ruthenium iridium oxide Ru₃IrO₈ [Cmmm, orthorhombic], biaxial ε_∥ = +2%, (010) plane by LAK → density of states within about 0.4 eV of the Fermi level 0.497 states/eV per atom, energy relative to the unstrained cell 16.45 meV/atom, mean in-plane stress, positive in tension 11.96 GPa
barium calcium manganese oxide BaCaMn₂O₆ [Fm3̄m, cubic] by PBE (remark: not the ground state; doubtful) → density of states within about 0.2 eV of the Fermi level 0.301 states/eV per atom, spin polarisation near the Fermi level 92.02 %
Ta2CrC3 [Immm] by LDA → net moment 0.28 μB/atom
Zr₃GeO₈ [C2/m, monoclinic] by MACE-MPA-0+D3(BJ) (machine-learned potential) → shear modulus (Hill average) 86.76 GPa, Young's modulus (Hill average) 225.5 GPa, Poisson's ratio (Hill average) 0.300, longitudinal speed of sound in a polycrystal 7.503 km/s, transverse speed of sound in a polycrystal 4.012 km/s, elastic Debye temperature 579.9 K
rutile VO2 [P42/mnm], +2.4% uniaxial strain along [001] by SevenNet-0 (machine-learned potential) → volume 10.3 Å³/atom; vs experiment: unstrained VO2 (P42/mnm): volume 9.77 Å³/atom (diffraction)
barium lanthanum ruthenium oxide Ba₂LaRuO₆ [P1̄, triclinic] by mBJ → largest spin moment on one atom 2.123 μB; vs experiment: ordered moment 1.96 μB (powder, for Ru, neutron diffraction)
B₆N₅P [R3, rhombohedral], biaxial ε_∥ = -1.2%, (0001) plane by PBEsol → lowest optical phonon at the zone centre (negative if imaginary) 373.8 cm⁻¹, mean electronic relative permittivity 5.668, long-wavelength refractive index (mean over directions) 2.381, birefringence (extraordinary less ordinary index) 0.070
Sn₃SSe₅ [P3m1, trigonal] by SevenNet-0+D3(BJ) (machine-learned potential) → energy of formation -0.43 eV/atom
Fe₂CoPd intermetallic [P4/mmm, tetragonal] by r2SCAN → density of states within about 0.2 eV of the Fermi level 0.381 states/eV per atom, mean Fermi velocity 5.303 10⁵ m/s, spin polarisation near the Fermi level -41.15 %, largest spin moment on one atom 3.273 μB
MgCdPI [P3m1, trigonal], biaxial ε_∥ = -0.5%, (0001) plane by PBE+D3(BJ) → strain normal to the (0001) plane 0.265 %
lead scandium tantalate [Pmm2, orthorhombic] by rVV10 → volume 14.1 Å³/atom
Eu2Rh3Pb5 [Cmc21] by PBE+U → largest spin moment on one atom 6.740 μB
cesium rubidium manganese chloride CsRbMnCl₄ [I4mm, tetragonal], ferromagnetic order by PBE → energy of formation -1.65 eV/atom
PdPt₂Ni intermetallic [Pmmm, orthorhombic], at the lattice parameters of CoPt₂Ni by revPBE → density of states within about 0.2 eV of the Fermi level 1.521 states/eV per atom, mean Fermi velocity 2.812 10⁵ m/s, spin polarisation near the Fermi level -24.01 %, largest spin moment on one atom 0.687 μB
potassium chromium selenide KCrSe₂ [R3̄m, rhombohedral] by LDA → net moment 0.75 μB/atom; vs experiment: saturation moment per atom 0.6825 μB (in a saturating field, 2 K, vibrating-sample magnetometry)
scandium copper gallium oxide ScCu₂GaO₄ [P3̄m1, trigonal] by SevenNet-l3i5 (machine-learned potential) → volume 12.2 Å³/atom